Calculated properties

HSE06 gives the potassium thallium lead sulfide KTlPb2S3 (C2) a calculated least direct gap of 1.87 eV.
HSE06 gives the lithium zinc titanium oxide Li2ZnTiO4 (I-42m) a calculated least direct gap of 6.18 eV, a density of 3.58 g/cm³ and an energy above competing phases of 33 meV/atom.
HSE06 gives RbPO3 (Pbcm) a calculated least direct gap of 7.24 eV.
r2SCAN+U gives the lithium chromium technetium oxide LiCrTcO4 (C222_1) a calculated least direct gap of 2.03 eV.
HSE06 predicts that double perovskite WCdSr2O6 (P2_1/c) has a calculated least direct gap of 4.76 eV.
PBE0 predicts that the rubidium bismuth fluoride RbBiF6 (R-3) has a calculated least direct gap of 6.36 eV, a calculated band gap with spin-orbit coupling of 6.40 eV, a density of 4.61 g/cm³ and an energy above competing phases of -92 meV/atom.
HSE06 gives La2AsO2 (C2/m) a calculated least direct gap of 0.97 eV, a density of 5.70 g/cm³ and an energy above competing phases of 40 meV/atom.
HSE06 predicts that the cesium rubidium indium oxide Cs2RbInO3 (C2/m) has a calculated least direct gap of 3.56 eV.
r2SCAN+U predicts that FeBi2O2F4 (P2_1/c) has a calculated least direct gap of 1.24 eV.
HSE06 predicts that RbClO4 (P42/nmc) has a calculated least direct gap of 7.63 eV.
HSE06 gives the yttrium gold oxide YAuO2 (R-3m) a calculated least direct gap of 3.61 eV.
HSE06 predicts that the lithium calcium copper nitride Li3CaCuN2 (Imma) has a calculated least direct gap of 1.37 eV, a density of 2.84 g/cm³ and an energy above competing phases of 26 meV/atom.
HSE06 gives the lithium magnesium copper arsenide Li2Mg3CuAs3 (P3m1) a calculated least direct gap of 1.58 eV.
r2SCAN gives CsAs2F7 (C2/m) a calculated least direct gap of 5.22 eV.
HSE06 gives Sr2Pb intermetallic (Fm-3m) a calculated least direct gap of 0.88 eV.
HSE06 predicts that lenaite (FeAgS2) has a calculated least direct gap of 2.12 eV.
HSE06 gives tetragonal ZrOS (P4/nmm) a calculated least direct gap of 1.60 eV, a density of 5.68 g/cm³ and an energy above competing phases of 27 meV/atom. When ZrOS (cubic, P213) is measured, the density is 4.87 g/cm³.
HSE06 predicts that TaOF3 (Cmcm) has a calculated least direct gap of 4.86 eV.
HSE06 predicts that AuTe2Br (Cmcm) has a calculated least direct gap of 0.76 eV.
r2SCAN+rVV10 predicts that orthorhombic CaCsI3 (Pnma) has a calculated least direct gap of 4.44 eV.
HSE06 gives CaN6 (Fd-3m) a calculated least direct gap of 5.57 eV.
HSE06 predicts that sulvanite Cu3NbSe4 (P-43m) has a calculated least direct gap of 2.74 eV. As measured, Cu3NbSe4 (P-43m) has a smallest direct gap of 2.45 eV (powder, optical absorption).
HSE06 gives Cs2SnGeI6 (Fm-3m) a calculated least direct gap of 0.62 eV. In experiments on Cs2SnGeI6 (alloy, R3m), the band gap is 1.5 eV (film, optical absorption).
HSE06 predicts that the rubidium radium niobium oxide RbRa2Nb3O10 (P4/mmm) has a calculated least direct gap of 3.34 eV, a calculated band gap with spin-orbit coupling of 2.78 eV, a density of 6.40 g/cm³ and an energy above competing phases of 14 meV/atom.
r2SCANh predicts that LuFeO3 (Cmcm) has a calculated least direct gap of 2.69 eV and a density of 8.74 g/cm³. Experimentally, LuFeO3 (Pnma) has a density of 8.46 g/cm³ (single crystal, X-ray density, X-ray diffraction). Experimentally, LuFeO3 (orthorhombic perovskite, Pnma) has a band gap of 2.06 eV (powder, UV-vis absorbance).
HSE06 predicts that LiBF4 (I-4) has a calculated least direct gap of 10.26 eV, a density of 1.63 g/cm³ and an energy above competing phases of -93 meV/atom. Measurements on LiBF4 (orthorhombic) find a density of 1.967 g/cm³.
r2SCAN0 gives Rb2ZrF6 (P-3m1) a calculated least direct gap of 10.54 eV, a density of 4.07 g/cm³ and an energy above competing phases of 10 meV/atom.
r2SCAN+rVV10 predicts that TlSnF3 (Pc) has a calculated least direct gap of 3.27 eV.
r2SCAN gives NiAs-type MgS a calculated least direct gap of 4.43 eV.
HSE06 predicts that HBr3 (P21) has a calculated least direct gap of 3.36 eV.
r2SCANh gives CsNO2 (Amm2) a calculated least direct gap of 4.08 eV, a density of 3.64 g/cm³ and an energy above competing phases of 9 meV/atom. In experiments on CsNO2 (cubic, Pm-3m), the density is 3.5 g/cm³.
HSE06 predicts that Cd3MnTe4 (Pmn21) has a calculated least direct gap of 1.92 eV and a density of 5.42 g/cm³.